BaFe2O6Sn (P4/mmm) by rigid-ion Morse (force field) => second-order elastic constant C11 208.0 GPa, second-order elastic constant C12 181.8 GPa, second-order elastic constant C13 95.49 GPa, second-order elastic constant C33 297.4 GPa, second-order elastic constant C44 -127.1 GPa
rutile NiF2 (P42/mnm) by DFT (r2SCAN) => highest spin moment of any atom 1.704 Bohr magnetons; vs experimental value: ordered moment 2 μB (tetragonal, for Ni, 23 K)
CaCu2O4Sr (P4/mmm) by LAK => D(E) averaged from about 0.2 eV below to about 0.2 eV above E_F 0.180 states/eV per atom
half-Heusler AuHoSn, (001) biaxial strain, ε = +3% by DFT (r2SCAN) => magnetic moment per atom 1.24 μB per atom
ErNi4Re (F-43m) by DFT-PBEsol (remark: doubtful) => atomic volume 12.8 Å3/atom
C5Hf2NbTa2 (R-3m), (0001) biaxial strain, ε = -2% by DFT-PBEsol => atomic volume 11.1 Å3/atom
Hf2Se4Te2Ti (P3m1), (0001) biaxial strain, ε = +2.4% by r2SCAN+D3(BJ) => E_strained − E_unstrained 10.88 meV atom⁻¹, mean in-plane stress σ_∥ (positive = tensile) 2.733 GPa
CoCs2F6Na (Fm-3m), uniaxial strain ∥ [111]: -1.5%, transverse dimensions constant by DFT-PBEsol => magnetic moment per atom 0.40 μB per atom
Pt2Rh (P-3m1) by DFT-PBE (remark: without LO-TO splitting) => highest Γ-point phonon frequency 197 cm-1
BaGeK2O4 (I-4) by DFT-PBEsol (remark: without LO-TO splitting) => highest Γ-point phonon frequency 698 cm-1
O5PSb (Cc) by DFT-PBE => atomic volume 17.5 Å3/atom; vs experimental value: O5PSb (C2/c): volume 12.35 Å³/atom (diffraction)
Cu12SbSn3 (Pmm2) by DFT-PBEsol => E_f -0.01 eV/atom
WP (P-6m2) by SCAN => E_f -0.33 eV/atom
Ca2O6SiTi (P4/mmm), uniaxially strained by +1% along [110] by GW (G₀W₀@PBE) => theoretical E_g 3.71 eV
CoNiRu2Si8 (Cm), uniaxially strained by -2% along [001] by revTPSS => D(E) averaged from about 0.4 eV below to about 0.4 eV above E_F 0.292 states/eV per atom
Co3Fe2Ni3 (P-4m2), (001) biaxial strain, ε = +1% by PET-OMat-S (machine-learned potential) => atomic volume 11.1 Å3/atom
NaMgBO3 (C2/c), +0.5% uniaxial strain along [100] by DFT-PBEsol (remark: doubtful) => hole eff. mass (directional harmonic avg.) 1.605 m₀
B8CrFe (P2/m), uniaxially strained by -3% along [100] by DFT-PBEsol => E_strained − E_unstrained 10.32 meV atom⁻¹, tension-positive uniaxial stress -15.49 GPa
Ba2Cu2LaO7Tl (Pmm2), uniaxially strained by +0.5% along [001] by DFT (r2SCAN) => E_strained − E_unstrained 0.153 meV atom⁻¹, tension-positive uniaxial stress 0.631 GPa
S2SnTe2W (Imm2), (100) biaxial strain, ε = +0.5% by DFT-PBE => D(E) averaged from about 0.4 eV below to about 0.4 eV above E_F 0.437 states/eV per atom
iron diboride (Pnma), (010) biaxial strain, ε = +1% by DFT-PBEsol => atomic volume 7.2 Å3/atom; vs experimental value: unstrained FeB2 (P6/mmm): volume 8.12 Å³/atom (diffraction)
CaO6PbZr2 (P4mm) by DFT-PBEsol => theoretical E_g 2.86 eV
AlIn2N3 (Imm2), uniaxially strained by -3.6% along [001] by DFT-PBEsol => E_strained − E_unstrained 5.546 meV atom⁻¹, tension-positive uniaxial stress -3.343 GPa
In3PAs2 (Pmm2), +2% biaxial strain in the (001) plane by DFT-PBEsol => atomic volume 27.7 Å3/atom